[r2SCAN+D4] AlSb2S4Br (C2/m): atomic volume = 23 Å^3/atom
[r2SCAN+U] MnSO3F2 (P-1, #2): atomic volume = 14 Å^3/atom
[DFT (PBEsol)] NaNbO2 (sodium niobium oxide) (P6_3/mmc, #194): atomic volume = 11 Å^3/atom
[r2SCAN+U] lithium iron silicate (P2/c, #13): atomic volume = 8 Å^3/atom [experiment: Li2FeSiO4 (Pmn21): volume = 10.44 Å³/atom (diffraction)]
[r2SCAN+rVV10] SrSe7O15 (Pc, #7): atomic volume = 15 Å^3/atom
[r2SCAN+rVV10] MgTiBr4 (R-3m): atomic volume = 26 Å^3/atom
[DFT (PBE)] potassium hexabromotitanate (Fm-3m, #225): atomic volume = 33 Å^3/atom
[r2SCAN meta-GGA] Fe(OH)2F (Cc, #9): atomic volume = 9 Å^3/atom
[r2SCAN+U] sodium hexafluorocobaltate(III) (P2_1/c, #14): atomic volume = 12 Å^3/atom
[r2SCAN meta-GGA] LiAlB14 (lithium aluminum boride) (Imma, #74): atomic volume = 8 Å^3/atom
[DFT (PBE)] Ta2NCl2 (P-3m1, #164): atomic volume = 19 Å^3/atom
[r2SCAN+rVV10] Cs2AgI (cesium silver iodide) (Fm-3m, #225): atomic volume = 45 Å^3/atom